When trigonal Al4GaInN6 (space group P3m1) ((0001) plane strained biaxially by +1.5%) is calculated with DFT (PBEsol), the lattice constant a is 3.233 Å, the lattice constant c is 15.43 Å, the density is 4.474 g/cm³, the mean distance to the nearest neighbour is 1.921 Å, the shortest distance from N to its first shell of neighbours is 1.879 Å and the longest distance from N to its first shell of neighbours is 2.069 Å. We ran DFT (r2SCAN) on tetragonal PbCu2GeS4 (space group I-4) and found that its lattice constant a is 5.534 Å, its lattice constant c is 11.36 Å, its density is 5.108 g/cm³, its mean distance to the nearest neighbour is 2.352 Å, its shortest distance from Cu to its first shell of neighbours is 2.324 Å and its longest distance from Cu to its first shell of neighbours is 2.372 Å. When rutile VO2 ((001)-layered antiferromagnetic order) is calculated with DFT (PBE), the lattice constant a is 4.617 Å, the lattice constant c is 2.782 Å, the density is 4.644 g/cm³ and the mean distance to the nearest neighbour is 1.915 Å. In experiments on VO2 (C4 (rutile type), P42/mnm), the density is 4.65 g/cm³. In experiments on VO2 (rutile, P42/mnm), a = 4.54 Å (X-ray diffraction). When tetragonal ordered Pt3Ge0.5Si0.5 (space group P4/mmm) (pressurized to 1.5 GPa) is calculated with DFT (PBEsol), the lattice constant a is 3.882 Å, the lattice constant c is 7.765 Å, the density is 18.04 g/cm³ and the mean distance to the nearest neighbour is 2.718 Å. When monoclinic PbGeO2 (space group Cm) (pressurized to 2 GPa) is calculated with rev-vdW-DF2, the lattice constant a is 4.904 Å, the lattice constant b is 4.796 Å, the lattice constant c is 11.21 Å, the density is 7.866 g/cm³, the mean distance to the nearest neighbour is 2.004 Å and the shortest distance from Ge to its first shell of neighbours is 1.908 Å. When monoclinic Bi3Sb (space group Cm) (uniaxial [100] strain of +2.25%) is calculated with DFT (PBE), the lattice constant a is 8.605 Å, the lattice constant b is 4.528 Å, the lattice constant c is 7.807 Å, the density is 8.614 g/cm³, the mean distance to the nearest neighbour is 3.042 Å and the shortest distance from Sb to its first shell of neighbours is 3.017 Å. We ran DFT (PBEsol) on hexagonal ZnS (space group P6_3mc) ((0001) plane strained biaxially by +1%) and found that its lattice constant a is 3.827 Å, its lattice constant c is 49.17 Å, its density is 4.152 g/cm³, its mean distance to the nearest neighbour is 2.324 Å, its shortest distance from S to its first shell of neighbours is 2.322 Å and its longest distance from S to its first shell of neighbours is 2.334 Å. Experimentally, unstrained ZnS (16-layer polytype, P63mc) has a = 3.82, c = 50.08 Å (diffraction). Experimentally, unstrained ZnS (phase not stated) has a density of 4.08 g/cm³ (CVD material). We ran DFT (PBE) on orthorhombic HgCo3Ho3 (space group Cmcm) and found that its lattice constant a is 4.242 Å, its lattice constant b is 9.877 Å and its lattice constant c is 13.03 Å. When orthorhombic Sn2CuAu (space group Pnnm) (uniaxial [010] strain of +1%) is calculated with DFT (r2SCAN), the lattice constant a is 5.263 Å, the lattice constant b is 7.362 Å, the lattice constant c is 4.321 Å, the density is 9.877 g/cm³, the mean distance to the nearest neighbour is 2.686 Å and the shortest distance from Cu to its first shell of neighbours is 2.631 Å. When trigonal Ga3InTeSe3 (space group P3m1) is calculated with PBE+D3(BJ), the lattice constant a is 3.913 Å, the lattice constant c is 16.33 Å, the density is 5.280 g/cm³, the mean distance to the nearest neighbour is 2.544 Å, the shortest distance from Te to its first shell of neighbours is 2.634 Å and the longest distance from Te to its first shell of neighbours is 2.634 Å. We ran DFT (r2SCAN) on orthorhombic Al5Cu (space group Pmmn) (pressurized to 3 GPa) and found that its lattice constant a is 2.805 Å, its lattice constant b is 13.62 Å, its lattice constant c is 4.611 Å, its density is 3.742 g/cm³, its mean distance to the nearest neighbour is 2.664 Å and its shortest distance from Cu to its first shell of neighbours is 2.639 Å. We ran DFT (PBEsol) on orthorhombic SnMnCu2 (space group Ama2) (uniaxial [100] strain of +1%) (remark: not the ground state) and found that its lattice constant a is 4.305 Å, its lattice constant b is 9.427 Å, its lattice constant c is 5.529 Å, its density is 8.901 g/cm³, its mean distance to the nearest neighbour is 2.601 Å and its shortest distance from Cu to its first shell of neighbours is 2.546 Å. When B3 AlP is calculated with DFT (PBEsol), the lattice constant a is 5.469 Å, the density is 2.353 g/cm³, the mean distance to the nearest neighbour is 2.368 Å, the shortest distance from P to its first shell of neighbours is 2.368 Å and the longest distance from P to its first shell of neighbours is 2.368 Å. In experiments on it, a = 5.46 Å (cubic) and the density is 2.4 g/cm³ (cubic, 300 K). We ran DFT (r2SCAN) on trigonal ordered Hg0.5Zn0.5Se (space group P3m1) (pressurized to 1.5 GPa) and found that its lattice constant a is 4.129 Å, its lattice constant c is 27.53 Å, its density is 6.928 g/cm³, its mean distance to the nearest neighbour is 2.500 Å, its shortest distance from Hg to its first shell of neighbours is 2.611 Å and its longest distance from Hg to its first shell of neighbours is 2.630 Å. When AlTaS4 (space group Cmmm) is calculated with DFT (PBEsol), the lattice constant a is 8.010 Å, the lattice constant b is 8.455 Å, the lattice constant c is 3.439 Å, the density is 4.794 g/cm³, the mean distance to the nearest neighbour is 2.367 Å and the shortest distance from S to its first shell of neighbours is 2.320 Å. When monoclinic SnGeSi2O8 (space group C2) ((100) plane strained biaxially by +2.4%) is calculated with DFT (PBE), the lattice constant a is 7.215 Å, the lattice constant b is 7.441 Å, the lattice constant c is 7.534 Å, the density is 3.083 g/cm³, the mean distance to the nearest neighbour is 1.675 Å and the shortest distance from Si to its first shell of neighbours is 1.636 Å. When trigonal Bi5SbTe6 (space group P3m1) is calculated with PBE+D3(BJ), the lattice constant a is 4.402 Å, the lattice constant c is 23.86 Å, the density is 8.014 g/cm³ and the mean distance to the nearest neighbour is 3.088 Å. We ran DFT (PBE) on trigonal Mg3O2S (space group P-3m1) and found that its lattice constant a is 3.242 Å, its lattice constant c is 8.010 Å, its density is 3.120 g/cm³ and its mean distance to the nearest neighbour is 2.263 Å. We ran DFT (r2SCAN) on a 2D slab of CdTeMoO6 and found that its lattice constant a is 5.278 Å, its mean distance to the nearest neighbour is 1.864 Å and its height between the outermost atoms is 7.824 Å. When monoclinic ordered Ba0.5Sr0.5Al4 (space group C2/m) is calculated with DFT (PBE), the lattice constant a is 6.413 Å, the lattice constant b is 11.31 Å, the lattice constant c is 6.377 Å, the density is 3.165 g/cm³, the mean distance to the nearest neighbour is 2.838 Å and the β of the conventional cell is 90.13 °. We ran PBE+D3(BJ) on hexagonal Mo3NbSe8 (space group P-6m2) and found that its lattice constant a is 3.313 Å, its lattice constant c is 25.32 Å, its density is 6.984 g/cm³ and its mean distance to the nearest neighbour is 2.543 Å. We ran DFT (PBEsol) on karrooite (Ti2MgO5) and found that its lattice constant a is 3.728 Å, its lattice constant b is 9.715 Å, its lattice constant c is 9.991 Å, its density is 3.672 g/cm³, its mean distance to the nearest neighbour is 1.887 Å and its shortest distance from O to its first shell of neighbours is 1.806 Å. Measurements on it find a = 3.739, b = 9.719, c = 10.016 Å (powder XRD, on the paper's own axes) and a density of 3.58 g/cm³. We ran DFT (r2SCAN) on α-B (space group R-3m) (uniaxial [1-100] strain of +1.5%) and found that its lattice constant a is 4.951 Å, its lattice constant c is 12.51 Å, its density is 2.456 g/cm³, its mean distance to the nearest neighbour is 1.722 Å, its shortest distance from B to its first shell of neighbours is 1.669 Å and its longest distance from B to its first shell of neighbours is 2.054 Å. Measurements on B (β-rhombohedral, R-3m) find a density of 2.34 g/cm³ (grown with N2, under 0.2 wt% N). Measurements on unstrained B (alpha-rhombohedral, R-3m) find a = 4.907, c = 12.559 Å. When GeBiSbTe4 (space group R3m) (-2% biaxial strain in the (0001) plane) is calculated with DFT (PBEsol), the lattice constant a is 4.184 Å, the lattice constant c is 40.55 Å, the density is 7.406 g/cm³, the mean distance to the nearest neighbour is 2.977 Å, the shortest distance from Te to its first shell of neighbours is 2.866 Å and the longest distance from Te to its first shell of neighbours is 3.347 Å. When β-Ga2O3 (space group C2/m) (+4.5% uniaxial strain along [100]) is calculated with DFT (PBEsol), the lattice constant a is 12.83 Å, the lattice constant b is 3.012 Å, the lattice constant c is 5.735 Å, the density is 5.781 g/cm³, the mean distance to the nearest neighbour is 1.870 Å and the shortest distance from Ga to its first shell of neighbours is 1.842 Å. Experimentally, Ga2O3 (C2/m) has a = 4.982, c = 13.433 Å (298 K, on the paper's own axes). Experimentally, unstrained Ga2O3 (β, C2/m) has a density of 5.95 g/cm³. When rhombohedral GaPt8Sc2Sb (space group R3m) is calculated with DFT (PBEsol), the lattice constant a is 5.260 Å, the lattice constant c is 26.09 Å, the density is 14.68 g/cm³, the mean distance to the nearest neighbour is 2.696 Å, the shortest distance from Sc to its first shell of neighbours is 2.826 Å and the longest distance from Sc to its first shell of neighbours is 3.529 Å. When InGaAlAs3 (space group P3m1) is calculated with DFT (r2SCAN), the lattice constant a is 4.109 Å, the lattice constant c is 10.11 Å, the density is 4.901 g/cm³ and the mean distance to the nearest neighbour is 2.482 Å. We ran DFT (r2SCAN) on trigonal InCdCuO3 (space group P3m1) and found that its lattice constant a is 3.304 Å, its lattice constant c is 7.833 Å, its density is 7.599 g/cm³, its mean distance to the nearest neighbour is 2.202 Å, its shortest distance from O to its first shell of neighbours is 2.135 Å and its longest distance from O to its first shell of neighbours is 2.489 Å. We ran DFT (PBEsol) on tetragonal WO3 (space group P4/nmm) ((001) plane strained biaxially by -1%) and found that its lattice constant a is 5.284 Å, its lattice constant c is 3.949 Å, its density is 6.982 g/cm³, its mean distance to the nearest neighbour is 1.826 Å, its shortest distance from O to its first shell of neighbours is 1.764 Å and its longest distance from O to its first shell of neighbours is 1.888 Å. In the lab, unstrained WO3 (monoclinic, P21/c) shows a density of 7.2 g/cm³. In the lab, unstrained WO3 (tetragonal, P4/nmm) shows a = 5.25, c = 3.915 Å (above 700 °C). When Y2GaSn2As (space group Amm2) is calculated with DFT (PBE), the lattice constant a is 6.168 Å, the lattice constant b is 4.415 Å, the lattice constant c is 10.67 Å, the density is 6.402 g/cm³ and the mean distance to the nearest neighbour is 2.978 Å. We ran DFT (PBE) on IrCo (space group P63/mmc) (+3.6% biaxial strain in the (0001) plane) (remark: not the ground state) and found that its lattice constant a is 2.764 Å, its lattice constant c is 8.243 Å, its density is 15.30 g/cm³, its mean distance to the nearest neighbour is 2.606 Å, its shortest distance from Ir to its first shell of neighbours is 2.606 Å and its longest distance from Ir to its first shell of neighbours is 2.764 Å. We ran DFT (PBEsol) on tetragonal CuCoLa2Sb4 (space group P-4m2) and found that its lattice constant a is 4.385 Å, its lattice constant c is 9.894 Å, its density is 7.746 g/cm³, its mean distance to the nearest neighbour is 2.870 Å, its shortest distance from La to its first shell of neighbours is 3.241 Å and its longest distance from La to its first shell of neighbours is 3.726 Å.